In the lab, ZrSiO4 (I41/amd) shows a volume of 10.86 Å³/atom (diffraction).
Task: estimate the DFT (LDA) result for zircon (ZrSiO4).
Answer: mean atomic volume 10.7 Å^3/atom